DFT results

CdGeP2 in Pna21, gap: HSE06, wavelength: 589, thickness: 500 by r²SCAN+D4 with independent particles and HSE06's gap, at long wavelengths => index of refraction n(λ → ∞) at the independent-particle level 3.11, zero-frequency birefringence at the independent-particle level 0.051 [measured: CdGeP2 (I-42d): size of the birefringence = 0.0551 (at 850 nm, optically positive, prism); CdGeP2 (chalcopyrite, I-42d): refractive index = 3.15 (at 10600 nm)]